Calculated properties

Within DFT (r2SCAN), Rb5YO4 [Pbca, No. 61] is found to have a net magnetic moment μ of 0.00 μB/atom.

Within PBE0, Ba4CaCrSi8B4O28 [Fmm2, No. 42] (remark: the magnetic order is undecided) is found to have a net magnetic moment μ of 0.09 μB/atom.

Hf8N7 [Fm-3m, No. 225] was studied in DFT (r2SCAN), where its atomic volume equals 12.3 A^3/atom.

the (0001) Cs6BaBr8 surface [R-3, No. 148] was studied in r2SCAN+rVV10, where its ionization potential equals 5.71 eV.

Within DFT (r2SCAN), PtAg6 [R-3m, No. 166] is found to have a crystallographic density D_x of 11.74 g/cm^3, a cohesive energy of 3.25 eV atom⁻¹ and a density of states at the Fermi level of 0.25 per eV per atom.

ZrSnO3 [I4/m, No. 87] was studied in DFT (r2SCAN), where its crystallographic density D_x equals 5.10 g/cm^3, its ΔE vs. competing phases equals 194 meV per atom and its cohesive energy equals 6.11 eV atom⁻¹.

Within r2SCAN+rVV10, Zn3O(SO4)2 [C2/c, No. 15] is found to have a crystallographic density D_x of 4.02 g/cm^3, a ΔE vs. competing phases of 16 meV per atom and a cohesive energy of 4.21 eV atom⁻¹.

Within r2SCAN with independent particles and HSE06's gap, CaGaO(BO3) [Ccc2] (gap: HSE06, wavelength: 589, thickness: 500) is found to have a variation of the optical absorption onset with polarisation of 0.21 eV, an optical absorption coefficient α at 589 nm of 0.00 per μm, a theoretical maximum solar cell efficiency for a film 500 nm thick of 0.0 %, an ion-clamped dielectric constant within the independent-particle approximation (IPA) of 2.64 and a V_d of 58.0.

Within DFT (r2SCAN), V3GaC [Cmcm, No. 63] is found to have a net magnetic moment μ of 0.00 μB/atom.

A dilute Ni impurity in ordered W0.875Mo0.125 [Im-3m, No. 229] was studied in DFT (r2SCAN), where its E_sol(Ni) equals 1.21 eV, its enthalpy of dissolution per Ni atom at saturation equals 1.30 eV and its Ni impurity relaxation volume Ω_rel equals -3.9 Å^3.

Within DFT (r2SCAN), the (011) W11Al4 surface [P-1, No. 2] is found to have a work function of 4.07 eV.

Within DFT (r2SCAN), the (101) Cs10SbAsS8Cl4 surface [Imm2, No. 44] is found to have a surface energy per unit area of 0.14 J/m^2.

the (10-1) Ba8Sr7Bi8In8RhO48 surface [P1, No. 1] was studied in DFT (r2SCAN), where its surface energy per unit area equals 0.93 J/m^2.

Within DFT (r2SCAN), monoclinic Fe4Al13 (remark: the magnetic order is undecided) is found to have a net magnetic moment μ of 0.00 μB/atom.

Hf4Co7Ge6 [Im-3m, No. 229] was studied in DFT (r2SCAN), where its shear modulus G equals 111 GPa and its elastic modulus (E) equals 274 GPa.

Within DFT (r2SCAN), Ba2Si5N8 [Pmn21, No. 31] is found to have a net magnetic moment μ of 0.00 μB/atom.

Within DFT (r2SCAN), NiAl5 [I4/mcm] is found to have an average energy of a set of vacancies of 0.78 eV.

Within DFT (r2SCAN), Al32C [Pm-3m, No. 221] (spin polarisation off) is found to have a formation energy per atom of 0.04 eV atom⁻¹.

B1 YS (spin polarisation off) was studied in DFT (r2SCAN), where its formation energy per atom equals -2.26 eV atom⁻¹.

the (010) Sr2Ga6O11 surface [Pnnm, No. 58] was studied in DFT (r2SCAN), where its surface energy per unit area equals 1.29 J/m^2.

Within r2SCAN+rVV10, Ga7Te10 [R32] is found to have a K_0 of 25 GPa.

Within DFT (r2SCAN), Pd6Hg2B [Fm-3m] is found to have a crystallographic density D_x of 12.70 g/cm^3, a ΔE vs. competing phases of -62 meV per atom, a cohesive energy of 3.82 eV atom⁻¹ and a density of states at the Fermi level of 0.27 per eV per atom.

the (33-1) Ti3CO surface [C2/c, No. 15] was studied in DFT (r2SCAN), where its work function equals 3.28 eV.

SrCuSeF [P4/nmm] was studied in derived from a search for surface states (r2SCAN), where its semi-local surface gap normalised to the bulk value, E_g,surf/E_g,bulk equals 79 %.

Within r2SCAN, harmonic, Ba8Zr7TiO24 [Pm-3m, No. 221] (element: Ti) is found to have a softest optical mode frequency at the Γ point (r2SCAN, negative for an unstable mode) of -92 1/cm, a maximum Γ-point phonon frequency ω_max (r²SCAN, no non-analytic term correction) of 813 1/cm, a lowest cell-doubling phonon frequency (r2SCAN, negative if imaginary) of -86 1/cm, a softest unstable phonon frequency calculated with the r2SCAN functional (negative, or 0 if there is none) of -92 1/cm and an upper limit of the r2SCAN phonon spectrum of 813 1/cm.

Within DFT (r2SCAN), a He(i) center in ScZrN [P-6m2, No. 187] is found to have a binding energy of a single interstitial He atom of -1.94 eV, a V(host + one He atom) − V(host) of 6.3 Å^3 and a He-induced change in net cell magnetic moment (one atom added) of 0.14 μB.

Within r2SCAN (on a learned potential's structures, which DFT didn't relax again where its forces were small, with any size correction from that potential's own relaxations), ordered Sn0.5Ge0.5O2 [P21/c, No. 14] (ion: O, by: vacancy, directions: 1) is found to have an O vacancy migration barrier along the lowest-energy path of 0.71 eV.

the (010) La2Ir3Ge5 surface [Ibam, No. 72] was studied in RPBE, where its DFT-RPBE adsorption energy E_ad of molecularly adsorbed H2O equals -0.54 eV.

Within DFT (r2SCAN), RhSnTe [Pbca, No. 61] is found to have a crystallographic density D_x of 8.68 g/cm^3, a ΔE vs. competing phases of 8 meV per atom and a cohesive energy of 4.18 eV atom⁻¹.

Within DFT (r2SCAN), Ca2Pt7HgP3 [I-4m2] is found to have a net magnetic moment μ of 0.00 μB/atom.

Ba3ZnO4 [R-3c, No. 167] was studied in hybrid DFT (HSE06), where its computed direct band gap equals 3.50 eV and its computed fundamental gap including spin–orbit effects equals 3.46 eV.

cubic BaZrO3 [Pm-3m] was studied in DFT (r2SCAN), where its atomic volume equals 14.9 A^3/atom. In experiments on it, the volume is 14.73 Å³/atom (diffraction).